Computed values

Calculations on CO2 (space group R-3m) (at 1.5 GPa) with r2SCAN+rVV10 yield a mean atomic volume of 12.1 Å^3/atom. In the lab, CO2 (Pa-3) at ambient pressure shows a volume of 14.82 Å³/atom (150 K, diffraction).

With r2SCAN+rVV10, we obtain for C6H14Fe2N4O4Te2 (space group P-1) a mean atomic volume of 11.3 Å^3/atom.